DFT results

* SnSi3 in R-3m, neutral silicon-site vacancy (V_Si) (next to 4 Si), 32-atom simulation cell: DFT (PBEsol) near-Fermi-level density of states (DOS, window half-width ≈ 0.4 eV) 0.181 states/eV per atom
* Ru3Rh2Al5 in C2/m: DFT (PBEsol) (remark: doubtful) near-Fermi-level density of states (DOS, window half-width ≈ 0.4 eV) 0.453 states/eV per atom
* NaLiAl2O4 in C2/m, barium replacing sodium (Ba_Na), 1 in every 4 substituted: DFT (PBEsol) (remark: doubtful) substitutional energy 3.83 eV
* SrH2, (001) film, about 14 Å thick, with Br for the outermost H: hybrid DFT (HSE06) computed bandgap 4.32 eV
* ZrSiSe in P4/nmm, (100) surface, 12.6 Å film: DFT (PBEsol) computed bandgap 0.00 eV
* SnSi2O6 in C2, neutral oxygen-site vacancy (V_O) (site 3 of 3), 36-atom supercell, elemental reference states: DFT (PBEsol) formation energy E_f 3.54 eV
* dihafnium sulfide in P6_3/mmc, (10-10) slab, 8.8 Å thick layer: revPBE (remark: doubtful: it includes the strain energy of another functional's geometry) specific surface energy 2.00 J/m2
* Ti4Al3Si4Ge in C2: DFT (PBEsol) formation energy from the elements -0.48 eV per atom
* SnSSe in Cm: PBE+D3(BJ) cell length a 13.57 Å, lattice parameter b 3.753 Å, cell parameter along the c axis 8.741 Å, theoretical density 5.290 g/cc, mean distance to the closest neighbouring atom 2.622 Å, conventional-cell β 103.6 °
* HfTiO4 in Pmc21: WC cell volume per atom 17.8 Å³ per atom
* SnGeO4 in Cmmm, (010) surface, 9.8 Å film: DFT (PBEsol) CBM depth below vacuum 6.26 eV
* RbNaF2 in P4/mmm, (110) slab, 7.9 Å thick layer: DFT (LDA) CBM depth below vacuum 1.24 eV
* InGa2As3 in Cmc2_1, (110) slab, 12.0 Å thick layer: DFT (PBEsol) specific surface energy 0.52 J/m2
* La2SSe2 in P-6m2, (11-20) slab, 4.6 Å thick layer: DFT (PBEsol) (remark: doubtful: it includes the strain energy of another functional's geometry) specific surface energy 0.51 J/m2
* indium antimonide, (110) thin film, approximately 9 Å thick: HSE06@PBE CBM depth below vacuum 3.55 eV
* CdZnSe2 in P3m1, (11-20) slab, 6.3 Å thick layer: PET-OMAD-S (machine-learned potential) specific surface energy 0.31 J/m2
* Si2CGe in P3m1: GFN1-xTB (tight binding) near-Fermi-level density of states (DOS, window half-width ≈ 0.4 eV) 0.147 states/eV per atom
* Al4C2Si, (11-20) thin film, roughly 7 angstroms thick, using the ordered phase's crystallographic axes, outermost silicon atoms replaced by tin: DFT (PBE) mean distance to the closest neighbouring atom 2.052 Å, vertical height h between the lowest and highest atoms 7.222 Å, nearest-neighbor distance between a substituted site and the rest of the film 2.660 Å
* lithium indium oxide in I4_1/amd, with +1.2% equibiaxial strain applied parallel to (001): DFT (r2SCAN) computed width of the largest electronic gap close to EF 2.597 eV, computed energy of the lowest unoccupied state relative to the highest occupied state 2.597 eV; vs experiment: LiInO2 (I41/amd): optical gap 4.0 eV (from a Tauc plot, at an unstated temperature, by diffuse reflectance, on a powder)
* Hf2Se3S, two-dimensional structure: TPSS CBM depth below vacuum 5.07 eV
* MoW3S8, two-dimensional structure: optB86b-vdW CBM depth below vacuum 4.18 eV
* Bi3SbTe6 in Pm, two-dimensional structure, 1 monolayer: PBE+D3(BJ) formation energy from the elements -0.11 eV per atom
* BaSr2CdFe2O6 in Cm: revPBE near-Fermi-level density of states (DOS, window half-width ≈ 0.4 eV) 0.298 states/eV per atom, spin polarization ratio near the Fermi energy -43.10 %, largest atomic spin magnetic moment 2.800 μ_B
* Ge3Si5 in P3m1, neutral germanium-site vacancy (V_Ge) (site 1 of 3), 32-atom simulation cell: DFT (PBE) (remark: doubtful) total magnetization of the cell 0.111 μ_B, largest atomic spin magnetic moment 0.030 μ_B